According to PBEsol+SOC, Pd substituting for Ru (site 4 of 5) in Ru9Rh in P-6m2 (11.1% Pd) has a N(E) within ~0.4 eV of E<sub>F</sub> of 0.947 states/eV per atom.

At the r²SCAN+rVV10 level, a Nb<sub>Hf</sub> center in SnHfS<sub>3</sub>Se in P3m1 (1 in 4) (remark: doubtful) shows a cell spin magnetic moment of 0.500 μ_B and a largest local spin magnetic moment μ<sub>spin</sub> of 0.410 μ_B.

According to r²SCAN, TaBaS<sub>3</sub> in P6<sub>3</sub>/mmc has an a-axis lattice constant of 6.923 Å and a unit cell dimension c of 5.700 Å. Experimentally, it has a = 6.846, c = 5.744 Å (X-ray diffraction).

At the GGA-PBE level, a Cd<sub>5</sub>S<sub>2</sub>SeTe<sub>2</sub>(11-20) slab in R3m (8.7 Å film) shows a calculated band-gap energy of 1.45 eV.

According to GGA-PBEsol, a CaC2-type LuC<sub>2</sub>(1 0 0) slab (3.5 Å film) has a N(E) within ~0.2 eV of E<sub>F</sub> of 0.251 states/eV per atom.

According to r²SCAN, a CdPtHf<sub>4</sub>(1 0 0) slab in C2/m (16.9 Å film) has a work function Φ of 4.20 eV.

At the HSE06@PBE level, a two-dimensional crystal of In<sub>2</sub>SeS in P-3m1 (1 layer) (remark: doubtful) shows an ionization energy of 6.55 eV.

At the GGA-PBEsol level, AlB2-type TaB<sub>2</sub> in P6/mmm shows a N(E) within ~0.2 eV of E<sub>F</sub> of 0.322 states/eV per atom and an average v<sub>F</sub> of 8.924 10⁵ m/s.

At the r²SCAN level, a CuBiSeO(1 0 0) slab in P4/nmm (7.9 Å film) (remark: doubtful: it includes the strain energy of another functional's geometry) shows a surface energy of 0.47 J/m^2.

At the PET-MAD-S 1.6 (machine-learned potential) level, Sn substituting for Ge in SiGe in Iba2 (1 in 16) shows a ΔE<sub>sub</sub> of 0.34 eV.

At the DFT-LDA level, Al<sub>9</sub>NbTi<sub>2</sub> in C2/m shows a N(E) within ~0.4 eV of E<sub>F</sub> of 0.357 states/eV per atom.

At the PET-OMAD-S (machine-learned potential) level, a neutral Pd<sub>Se</sub> center (next to 2 Pd and 1 Pt) in PdPtSe<sub>4</sub> in P2/m (24-atom cell, from the pure elements) (remark: doubtful: it includes the strain energy of another functional's geometry) shows an E<sub>f</sub> of 1.08 eV.